DFT results

NbTaK2O6 [P4/mmm] (shear strain of +5.4% between the [001] and [100] directions) was studied in LDA (remark: doubtful), where its m_h* (harmonic average over directions) equals 1.480 mₑ.
TaLiO3 [P4/mbm] was studied in r2SCAN, where its E − E(R3c) equals 103.8 meV atom⁻¹.
An ultrathin sheet of GaBiMnTe4 (at the lattice parameters of MnBiInTe4) was studied in RPBE, where its D(E) averaged from about 0.2 eV below to about 0.2 eV above E_F equals 0.396 states/eV per atom, its spin polarization ratio near the Fermi energy equals 23.45 % and its largest single-site spin moment (m_max) equals 3.994 Bohr magnetons.
ordered Ge0.3Si0.7 [Cm] (shear strain of +4.5% between the [001] and [010] directions) was studied in GFN1-xTB (tight binding), where its calculated band gap E_g equals 0.19 eV. Experiment gives Ge0.3Si0.7 (alloy, amorphous) an optical gap of 1.5 eV (film, hydrogenated (a-SiGe:H), Tauc plot).
Within PBE0, TaNbO5 [Pm] (-2.25% uniaxial strain along [100]) is found to have a calculated band gap E_g of 3.76 eV.
Within SevenNet-l3i5 (machine-learned potential), Ga3GdO6 [R3] is found to have a min. optical phonon freq. at Γ (imag. as negative) of 124.2 cm^-1.
Within PBEsol, AlFeLa2O6 [P4/mmm] is found to have a magnetization M of 0.13 Bohr magnetons per atom.
Zn3Cd2MgO6 [C222] was studied in SevenNet-0 (machine-learned potential) (remark: without LO-TO splitting), where its highest phonon wavenumber at q = 0 (without LO–TO splitting) equals 509 cm^-1.
Within PBEsol, 3C-SiC [F-43m] (+1.2% uniaxial strain along [001]) is found to have an E_strain of 1.477 meV atom⁻¹ and a uniaxial stress (tension positive) of 3.892 GPa.
Within r2SCAN, Hf2ZrRuN4 [Pmmm] (+1.6% biaxial strain in the (001) plane, other dimensions held) is found to have a D(E) averaged from about 0.2 eV below to about 0.2 eV above E_F of 0.342 states/eV per atom, an E_strain of 11.03 meV atom⁻¹ and an average of the two in-plane principal stresses (tension taken as positive) of 9.795 GPa.
Within PET-OMat-S (machine-learned potential), Hg6SeTe5 [P3m1] is found to have a V/N of 36.0 Å3/atom.
pre-perovskite TiPbO3 ((001) in-plane biaxial strain of +0.75%) was studied in PBE, where its calculated lowest direct bandgap equals 2.392 eV.
CdF2 [P42/mnm] was studied in r2SCAN (remark: without LO-TO splitting), where its highest phonon wavenumber at q = 0 (without LO–TO splitting) equals 463 cm^-1. In experiments on CdF2 (Fm-3m), the highest zone-centre phonon is 315 cm⁻¹ (300 K, Raman scattering).
Within PBE, TiAl [P-6m2] (+2% biaxial strain in the (0001) plane) is found to have a D(E) averaged from about 0.2 eV below to about 0.2 eV above E_F of 1.362 states/eV per atom, a mean Fermi speed of 2.828 10⁵ m/s, an E_strain of 7.057 meV atom⁻¹ and an average of the two in-plane principal stresses (tension taken as positive) of 3.422 GPa.
Within r2SCAN, ordered Zr0.8Hf0.2O2 [Immm] (12 GPa) is found to have a calculated lowest direct bandgap of 4.163 eV.
Within MACE-MPA-0 (machine-learned potential), NiRuPt2Si4 [Pm] (remark: without LO-TO splitting) is found to have a highest phonon wavenumber at q = 0 (without LO–TO splitting) of 391 cm^-1.